Calculated properties

| Compound | Space group | Case | experiment | Theory | Remark | Result |
|---|---|---|---|---|---|---|
| Bi1 Sb1 Se1 Te2 | - | Zn-for-Sb substitution (Zn_Sb) in a sheet, 14.3% Zn | - | PBEsol | - | computed maximum gap around the Fermi energy 0.752 eV; computed gap between the highest occupied and lowest unoccupied levels 0.000 eV |
| hexagonal Cd1 Hg1 S2 | P6_3mc, #186 | Se-for-S substitution (Se_S) (next to 3 Cd and 1 Hg), 1 in 16 | - | HSE06 | - | computed maximum gap around the Fermi energy 1.149 eV; computed gap between the highest occupied and lowest unoccupied levels 1.149 eV |
| GeSiO4 | P-421m | (001) surface, 5.6 Å film | - | CHGNet 0.3.0+D3(BJ) (machine-learned potential) | - | surface energy σ 0.83 J m⁻² |
| (11-20) trigonal Cd1 Te2 Zn1 surface | P3m1, #156 | 4.5 Å film | - | HSE06@PBE | - | computed bandgap energy 3.11 eV |
| rh-In2O3 | - | - | In2O3 (cubic, Ia-3): band gap 2.8 eV | PBEsol | - | computed minimum direct band gap 1.166 eV |
| ZrTi7N4 | Amm2 | - | - | revPBE | - | computed bandgap energy 0.00 eV |
| (110) rock-salt BaS surface | Fm-3m, #225 | 11.2 Å film | BaS (cubic, Fm-3m): ionisation energy 4.9 eV (298 K, photoelectric threshold) | HSE06 | - | E_vac − E_VBM 4.29 eV |
| HfSnS2SeTe | - | sheet | - | PBE | - | computed bandgap energy 0.00 eV |
| MgCu3 | R-3m | (11-20) surface, 8.1 Å film | - | PBEsol | - | electronic DOS in a window of about ±0.2 eV centered on the Fermi energy 0.351 states/eV per atom |
| monoclinic Be2 Cd3 S5 | Cm, #8 | - | - | HSE06@PBE | - | computed maximum gap around the Fermi energy 2.540 eV; computed gap between the highest occupied and lowest unoccupied levels 2.540 eV |
| triclinic Ge5 Si3 | P1, #1 | As-for-Si substitution (As_Si) (site 3 of 3), 1 in 12 | - | GFN1-xTB (tight binding) | - | computed maximum gap around the Fermi energy 0.222 eV; computed gap between the highest occupied and lowest unoccupied levels 0.000 eV |
| hexagonal Cu1 Pt1 | P-6m2, #187 | - | - | PW91 | doubtful | electronic DOS in a window of about ±0.2 eV centered on the Fermi energy 0.427 states/eV per atom |
| orthorhombic Si3 Sn1 | Pmma, #51 | - | - | LDA | - | formation energy from the elements 0.11 eV/atom |
| CaZnC2O6 | R-3 | Ga substituting for C, 1 in 8 | - | r2SCAN | - | computed maximum gap around the Fermi energy 4.224 eV; computed gap between the highest occupied and lowest unoccupied levels 0.000 eV |
| rhombohedral C1 N1 Nb1 Ti1 | R3m, #160 | neutral vacancy on the N sublattice (V_N), 28-atom cell | - | PBEsol | - | electronic DOS in a window of about ±0.4 eV centered on the Fermi energy 0.367 states/eV per atom |
| (110) B2 CoTi surface | Pm-3m, #221 | 12.7 Å film | - | vdW-DF2 | doubtful: it includes the strain energy of another functional's geometry | surface energy σ 1.70 J m⁻² |
| orthorhombic Ge2 Nb1 Si6 Ti2 Zr1 | C222, #21 | - | - | PET-MAD-S 1.6 (machine-learned potential) | - | Hill shear modulus 97.94 GPa; Hill Young's modulus EH 233.5 GPa; maximum zone-centre vibrational frequency of the computational cell 372.0 1/cm; ΔE_mix vs. C222 TiNbGeSi3 and C222 TiZrGeSi3 -2.839 meV/atom |
| (110) rock-salt ScN surface | - | 7.9 Å film | - | RPBE | - | electronic DOS in a window of about ±0.2 eV centered on the Fermi energy 0.115 states/eV per atom |
| NaLiGa2Te4 | I-4 | - | - | PBEsol | - | computed bandgap energy 1.63 eV |
| (10-10) trigonal Cl6 Li1 Rb2 Rh1 surface | P-3m1, #164 | 11.9 Å film | - | PBE0@PBE | - | E_vac − E_VBM 6.80 eV |
| (10-10) trigonal C3 Hf2 Zr1 surface | P-3m1, #164 | 5.7 Å film | - | MACE-MPA-0 (machine-learned potential) | - | surface energy σ 3.56 J m⁻² |
| rhombohedral N2 Ti1 Zr1 | R-3m, #166 | neutral vacancy on the Ti sublattice (V_Ti), 28-atom cell, from the pure elements | - | BLYP | doubtful: it includes the strain energy of another functional's geometry | ΔEf 2.25 eV |
| lonsdaleite (C) | P6_3/mmc, #194 | (0001) slab, 10.4 Å film, hydrogen-capped | - | PET-OMat-S (machine-learned potential) | - | excess energy per unit surface area vs. the bulk and free H2 molecules -1.131 J m⁻² |
| W3CrMo2N6 | R3 | - | - | PBE | doubtful: it includes the strain energy of another functional's geometry | formation energy from the elements -0.49 eV/atom |
| Li2Mg | Cmcm | (100) surface, 7.3 Å film | - | PBE | - | work function 3.33 eV |
| Ga1 Se1 | - | 2D sheet, under +2% of biaxial strain in its plane | - | r2SCAN | - | computed maximum gap around the Fermi energy 2.139 eV; computed gap between the highest occupied and lowest unoccupied levels 2.139 eV |
| monoclinic Se2 Zr1 | P2_1/c, #14 | As-for-Se substitution (As_Se) (4-fold site), 1 in 16 | - | r2SCAN | - | energy of substitution 1.94 eV |
| GeSnSSe | R3m | (11-20) surface, 8.0 Å film | - | r2SCAN | - | E_vac − E_CBM 3.84 eV |
| hexagonal S2 W1 | P6_3/mmc, #194 | 2D sheet, 2 layers | S2 W1 (R3m): ionisation energy 5.74 eV (film, 1 layer) | HSE06@PBE | - | E_vac − E_VBM 5.48 eV |
| rhombohedral C5 Si4 Sn1 | R3m, #160 | neutral vacancy on the Si sublattice (V_Si) (site 4 of 4), 40-atom cell | - | PBEsol | - | average nearest-neighbor outward relaxation at the defect site 0.274 Å; largest displacement of a host atom 0.325 Å |
| monoclinic As1 Mg6 P2 Sb1 | C2/m, #12 | - | - | PBEsol | - | electronic DOS in a window of about ±0.4 eV centered on the Fermi energy 0.125 states/eV per atom |
| hexagonal B4 Hf1 Ti1 | P6/mmm, #191 | neutral vacancy on the B sublattice (V_B), 24-atom cell | - | optB86b-vdW | - | electronic DOS in a window of about ±0.4 eV centered on the Fermi energy 0.256 states/eV per atom |